{"formula": "tetragonal Mn8Sn", "sg": "I4/mmm", "xc": "r2SCAN+SOC", "N(E) within ~0.2 eV of EF [states/eV per atom]": 1.004}
{"formula": "tetragonal Ni2CrS4", "sg": "I-42m", "xc": "TM", "N(E) within ~0.2 eV of EF [states/eV per atom]": 0.890}
{"formula": "orthorhombic Mo3RuCN", "sg": "Imm2", "case": "-0.5% uniaxial strain along [100]", "xc": "r²SCAN", "remark": "doubtful: the average over energy may be far from the value at the Fermi level itself, and can even change the other way", "N(E) within ~0.2 eV of EF [states/eV per atom]": 0.637}
{"formula": "NiAg5In4", "sg": "C2/m", "case": "+2.4% biaxial strain in the (001) plane", "xc": "r2SCAN+SOC", "N(E) within ~0.2 eV of EF [states/eV per atom]": 0.424}
{"formula": "tetragonal TiTa4Re5", "sg": "P4/mmm", "case": "on the lattice of TiTa4Mn5", "xc": "vdW-DF2", "N(E) within ~0.2 eV of EF [states/eV per atom]": 0.455}
{"formula": "Fe2AlB2 MAB phase", "case": "+3.6% uniaxial strain along [100]", "xc": "WC", "N(E) within ~0.2 eV of EF [states/eV per atom]": 0.435, "spin polarization around the Fermi energy [%]": -5.38, "largest local spin magnetic moment μ_spin [μ_B]": 1.288, "lab value": "unstrained Fe2AlB2 (orthorhombic Fe2AlB2 type, Cmmm): ordered moment = 1 μB (powder, for Fe, magnetometry)"}
{"formula": "trigonal NiCu", "sg": "P3m1", "case": "at 8 GPa", "xc": "PBEsol", "N(E) within ~0.2 eV of EF [states/eV per atom]": 1.116, "average vF [10⁵ m/s]": 2.536, "spin polarization around the Fermi energy [%]": -59.00, "largest local spin magnetic moment μ_spin [μ_B]": 0.398}
{"formula": "hexagonal NdAuAl", "sg": "P-62m", "case": "on the lattice of NdCuAl", "xc": "LDA+U+SOC", "remark": "doubtful", "N(E) within ~0.2 eV of EF [states/eV per atom]": 1.498}
{"formula": "MgLa2CoO6", "sg": "R-3", "case": "-0.8% uniaxial strain along [0001]", "xc": "PBEsol", "N(E) within ~0.2 eV of EF [states/eV per atom]": 0.553, "spin polarization around the Fermi energy [%]": -99.91, "largest local spin magnetic moment μ_spin [μ_B]": 0.730, "strain energy [meV per atom]": 0.541, "tension-positive uniaxial stress [GPa]": -1.895}
{"formula": "tetragonal Sr2Ti2As2OF2", "sg": "I4/mmm", "case": "on the lattice of Sr2Ti2Sb2OF2", "xc": "TPSS", "N(E) within ~0.2 eV of EF [states/eV per atom]": 0.420}
{"formula": "tetragonal CdRhCo2C", "sg": "P4/mmm", "xc": "rSCAN", "N(E) within ~0.2 eV of EF [states/eV per atom]": 0.952, "spin polarization around the Fermi energy [%]": -61.27, "largest local spin magnetic moment μ_spin [μ_B]": 1.473}
{"formula": "monoclinic ordered LaSi0.25Ge0.75", "sg": "Cm", "xc": "LDA", "N(E) within ~0.2 eV of EF [states/eV per atom]": 0.900}
{"formula": "Heusler Ni2CuSn", "case": "+3% uniaxial strain along [110], other dimensions held", "xc": "HSE03", "N(E) within ~0.2 eV of EF [states/eV per atom]": 0.405, "average vF [10⁵ m/s]": 8.354, "strain energy [meV per atom]": 8.721, "tension-positive uniaxial stress [GPa]": 6.870}
{"formula": "hexagonal SrAuAs", "sg": "P-6m2", "case": "+1.6% biaxial strain in the (0001) plane", "xc": "LAK", "N(E) within ~0.2 eV of EF [states/eV per atom]": 0.031}
{"formula": "LaNiAl", "sg": "C2/m", "xc": "SOGGA", "N(E) within ~0.2 eV of EF [states/eV per atom]": 0.519}
{"formula": "BaCuSeO6", "sg": "P312", "case": "on the lattice of BaCuTeO6", "xc": "revTPSS", "N(E) within ~0.2 eV of EF [states/eV per atom]": 0.553}
{"formula": "Ru2PtAl3", "sg": "P4/mmm", "case": "at 20 GPa", "xc": "HSE06", "N(E) within ~0.2 eV of EF [states/eV per atom]": 0.189}
{"formula": "PtTi4Al5", "sg": "P4/m", "case": "on the lattice of PtNi4Al5", "xc": "PBEsol", "N(E) within ~0.2 eV of EF [states/eV per atom]": 0.505}
{"formula": "Mn2Fe5In", "sg": "I4/mmm", "xc": "PBEsol", "remark": "doubtful", "N(E) within ~0.2 eV of EF [states/eV per atom]": 1.242, "spin polarization around the Fermi energy [%]": 15.57}
{"formula": "ZrNiGe", "sg": "P4/nmm", "xc": "PBEsol", "N(E) within ~0.2 eV of EF [states/eV per atom]": 0.516}
{"formula": "orthorhombic Sr4GaSi3", "sg": "Pmm2", "xc": "MS-B86bl", "N(E) within ~0.2 eV of EF [states/eV per atom]": 0.282}
{"formula": "rhombohedral SrMgPt4Sn2", "sg": "R-3m", "case": "+1.5% uniaxial strain along [0001]", "xc": "WC", "N(E) within ~0.2 eV of EF [states/eV per atom]": 0.362}
{"formula": "trigonal Ta2Ti3C2N3", "sg": "P3m1", "xc": "r²SCAN", "N(E) within ~0.2 eV of EF [states/eV per atom]": 0.748}
{"formula": "tetragonal MgYAg2", "sg": "P4/mmm", "xc": "HSE06", "N(E) within ~0.2 eV of EF [states/eV per atom]": 0.517, "average vF [10⁵ m/s]": 6.029}